Computed values

Q: What does AFQMC on the volume (with the RPA's size correction) give for chalcopyrite AgAlSe2 (I-42d)?
A: The AFQMC bulk modulus is 61.5 GPa, the AFQMC equilibrium volume is 24.31 Å3/atom and the AFQMC volume correction is -1.2 %.
In the lab, it shows a volume of 23.83 Å³/atom (diffraction).

Task: estimate the AFQMC on the volume (with the RPA's size correction) result for thallium gallium telluride (TlGaTe₂) (I4/mcm, #140).
Answer: AFQMC bulk modulus 28.3 GPa, AFQMC equilibrium volume 30.67 Å3/atom and AFQMC volume correction -3.4 %
Experiment gives it a volume of 30.48 Å³/atom (diffraction).

Q: What does AFQMC on the volume (with the RPA's size correction) give for Ca₂(O₂)F₂ (C2/m, #12)?
A: The AFQMC bulk modulus is 85.3 GPa, the AFQMC equilibrium volume is 13.15 Å3/atom and the AFQMC volume correction is 1.9 %.

Task: estimate the AFQMC on the volume (with the RPA's size correction and r2SCAN's curve) result for zircon-type cerium(IV) silicate.
Answer: AFQMC bulk modulus 192.7 GPa and AFQMC equilibrium volume 12.49 Å3/atom
In the lab, CeSiO4 (I41/amd) shows a bulk modulus of 171 GPa (zircon, powder, 300 K, high-pressure synchrotron XRD) and a volume of 12.49 Å³/atom (diffraction).

Task: estimate the AFQMC on the volume (with the RPA's size correction and r2SCAN's curve) result for lithium niobite (LiNbO₂).
Answer: AFQMC bulk modulus 155.4 GPa and AFQMC equilibrium volume 9.51 Å3/atom
In experiments on LiNbO2 (P63/mmc), the volume is 9.66 Å³/atom (diffraction).

Task: estimate the AFQMC on the volume (with the RPA's size correction) result for In2AlP3 (I-4m2).
Answer: AFQMC bulk modulus 81.1 GPa, AFQMC equilibrium volume 23.53 Å3/atom and AFQMC volume correction -1.4 %

Task: estimate the AFQMC on the volume (with the RPA's size correction) result for Li2AgSb (F-43m).
Answer: AFQMC bulk modulus 58.7 GPa, AFQMC equilibrium volume 17.69 Å3/atom and AFQMC volume correction -2.2 %
In the lab, it shows a volume of 17.83 Å³/atom (diffraction).

Task: estimate the AFQMC on the volume (with the RPA's size correction) result for NaMgAs (F4̄3m, #216).
Answer: AFQMC bulk modulus 45.6 GPa, AFQMC equilibrium volume 22.87 Å3/atom and AFQMC volume correction 0.2 %
Measurements on NaMgAs (P4/nmm) find a volume of 23.26 Å³/atom (diffraction).

Q: What does AFQMC on the volume (with the RPA's size correction) give for CaSeO3 (P21/c)?
A: The AFQMC bulk modulus is 63 GPa, the AFQMC equilibrium volume is 14.01 Å3/atom and the AFQMC volume correction is -1.1 %.

Task: estimate the AFQMC on the volume (with the RPA's size correction) result for Mg₂GeSiN₄ (I4̄2m, #121).
Answer: AFQMC bulk modulus 185.4 GPa, AFQMC equilibrium volume 11.10 Å3/atom and AFQMC volume correction 0.5 %

Task: estimate the AFQMC on the volume (with the RPA's size correction) result for chalcopyrite magnesium silicon arsenide.
Answer: AFQMC bulk modulus 68.2 GPa, AFQMC equilibrium volume 23.32 Å3/atom and AFQMC volume correction -0.3 %

Task: estimate the AFQMC on the volume (with the RPA's size correction) result for Ba₂SrWO₆ (C2/m, #12).
Answer: AFQMC bulk modulus 116.7 GPa, AFQMC equilibrium volume 15.69 Å3/atom and AFQMC volume correction -0.9 %

Task: estimate the AFQMC on the volume (with the RPA's size correction) result for LiAgAl₂Se₄ (I4̄, #82).
Answer: AFQMC bulk modulus 48.6 GPa, AFQMC equilibrium volume 23.54 Å3/atom and AFQMC volume correction -1.5 %

Q: What does AFQMC on the volume (with the RPA's size correction) give for ScGa(BO3)2 (R-3)?
A: The AFQMC bulk modulus is 182.5 GPa, the AFQMC equilibrium volume is 9.27 Å3/atom and the AFQMC volume correction is -0.1 %.

Q: What does AFQMC on the volume (with the RPA's size correction) give for Be₂Si₂AsP₃ (C2, #5)?
A: The AFQMC bulk modulus is 98.9 GPa, the AFQMC equilibrium volume is 17.10 Å3/atom and the AFQMC volume correction is -0.7 %.

Q: What does AFQMC on the volume (with the RPA's size correction) give for BeGeN₂ (Pna2₁, #33)?
A: The AFQMC bulk modulus is 202 GPa, the AFQMC equilibrium volume is 9.24 Å3/atom and the AFQMC volume correction is 0.5 %.

Task: estimate the AFQMC on the volume (with the RPA's size correction and r2SCAN's curve) result for LiYRuH₆ (F4̄3m, #216).
Answer: AFQMC bulk modulus 75.9 GPa and AFQMC equilibrium volume 8.76 Å3/atom

Task: estimate the AFQMC on the volume (with the RPA's size correction) result for ZnSb2O6 (P42/mnm).
Answer: AFQMC bulk modulus 197.3 GPa, AFQMC equilibrium volume 11.29 Å3/atom and AFQMC volume correction -0.3 %
As measured, it has a volume of 11.19 Å³/atom (diffraction).

Q: What does AFQMC on the volume (with the RPA's size correction) give for CaZn₂N₂ (P3̄m1, #164)?
A: The AFQMC bulk modulus is 136.9 GPa, the AFQMC equilibrium volume is 12.35 Å3/atom and the AFQMC volume correction is 0.8 %.

Q: What does AFQMC on the volume (with the RPA's size correction and r2SCAN's curve) give for antiperovskite Mg₃AsN?
A: The AFQMC bulk modulus is 95.1 GPa and the AFQMC equilibrium volume is 14.94 Å3/atom.

Q: What does AFQMC on the volume (with the RPA's size correction) give for ScAl2CON (R-3m)?
A: The AFQMC bulk modulus is 188 GPa, the AFQMC equilibrium volume is 11.18 Å3/atom and the AFQMC volume correction is 0.5 %.

Task: estimate the AFQMC on the volume (with the RPA's size correction) result for low-pressure magnesium boron nitride.
Answer: AFQMC bulk modulus 105.3 GPa, AFQMC equilibrium volume 12.49 Å3/atom and AFQMC volume correction 1.0 %
Experimentally, it has a volume of 12.46 Å³/atom (diffraction).

Task: estimate the AFQMC on the volume (with the RPA's size correction) result for Y₂TiWO₈ (I4̄, #82).
Answer: AFQMC bulk modulus 144.9 GPa, AFQMC equilibrium volume 12.03 Å3/atom and AFQMC volume correction -0.8 %